Calculated properties

* CsScP2O7 [P312]: DD-r2SCANH with spin-orbit coupling theoretical E_gap 8.83 eV
* Na2CdSi [P63/mmc]: r²SCAN theoretical E_gap 0.00 eV
* KCuHfS3 [Cmcm]: HSE06 theoretical E_gap 1.62 eV [experiment: band gap = 1.7 eV (powder, diffuse reflectance)]
* Ga2AsP [P3m1]: HSE06 theoretical E_gap 1.61 eV [experiment: GaP0.5As0.5 (alloy, F-43m): band gap = 2.05 eV]
* cubic ZrGd₃As₄ [Pm3̄m]: r²SCAN theoretical E_gap 0.00 eV
* tetragonal Au₈Sc [I4/mmm]: r²SCAN theoretical E_gap 0.00 eV
* rhombohedral NaLiB₂F₈ [R32]: HSE06 theoretical E_gap 9.96 eV
* Rb2PtBr2Cl3 [I4/mmm]: HSE06 theoretical E_gap 0.00 eV
* tetragonal SrGa₂Se₄ (strontium selenogallate) [I4̄]: HSE06 theoretical E_gap 3.13 eV
* RbErBeO3 [P63/mmc]: HSE06 (remark: 4f levels left out) theoretical E_gap 5.03 eV
* orthorhombic Ga₈CeK [Cmmm]: r²SCAN theoretical E_gap 0.00 eV
* cubic K2SnCl6 [Fm-3m]: HSE06 theoretical E_gap 3.72 eV
* anti-Ruddlesden–Popper Ba₄As₂O [I4/mmm]: HSE06 theoretical E_gap 1.25 eV
* tetragonal SnNaKSb₂ [I4̄m2]: HSEsol theoretical E_gap 0.00 eV
* triclinic BiGdI₅Br [P1̄]: r2SCAN+rVV10 theoretical E_gap 2.55 eV
* tetragonal CdCu₃K₂Se₄ [P4₂/mcm]: r²SCAN theoretical E_gap 0.00 eV